Calculated properties

Fe2TiO5 [C2/c, monoclinic] by HSE06 → theoretical band gap Eg 3.43 eV; vs observed: Fe2TiO5 (Cmcm): band gap = 2.18 eV
LiLuSiO4 [Pnma] by r2SCANh → theoretical band gap Eg 6.39 eV
Pb2CdMn2Se3Br4 [C2/m, monoclinic] by HSEsol → theoretical band gap Eg 2.84 eV
TlInSe2 [I4/mcm, tetragonal] by HSE06+D3 → theoretical band gap Eg 0.93 eV; vs observed: band gap = 1.18 eV (300 K, optical absorption edge)
Te3SeO8 [P-1, triclinic] by r2SCAN+D4 → theoretical band gap Eg 3.22 eV
BaMg5As4 [P-3m1, trigonal] by HSE06 → theoretical band gap Eg 1.37 eV
NaLiPdH6 [F-43m, cubic] by HSE06 → theoretical band gap Eg 3.48 eV
TmHO [P21/c] by HSE06 (remark: 4f levels left out) → theoretical band gap Eg 4.87 eV
TlEr2TaW2O12 [C2/c, monoclinic] by PBE0 (remark: 4f levels left out) → theoretical band gap Eg 6.18 eV
HfOSe [P2_13, cubic] by G0W0 with spin-orbit coupling → theoretical band gap Eg 3.51 eV
CsIO3 [I4cm, tetragonal] by G0W0 with spin-orbit coupling → theoretical band gap Eg 5.43 eV; vs observed: CsIO3 (R3m): band gap = 4.2 eV (powder)
ThZrRu2 [Fm-3m, cubic] by PBEsol → theoretical band gap Eg 0.00 eV